[optB88-vdW] CrAu2Pd (#123): theoretical band gap = 0.00 eV
[r²SCANh] Li2AlH5 (P4/mmm): theoretical band gap = 2.55 eV
[B3LYP] RbBiS2 (#166): theoretical band gap = 2.49 eV; vs measured: band gap = 1.36 eV (300 K, thermal gap)
[MS-B86bl] BaCrF6 (#148): theoretical band gap = 0.00 eV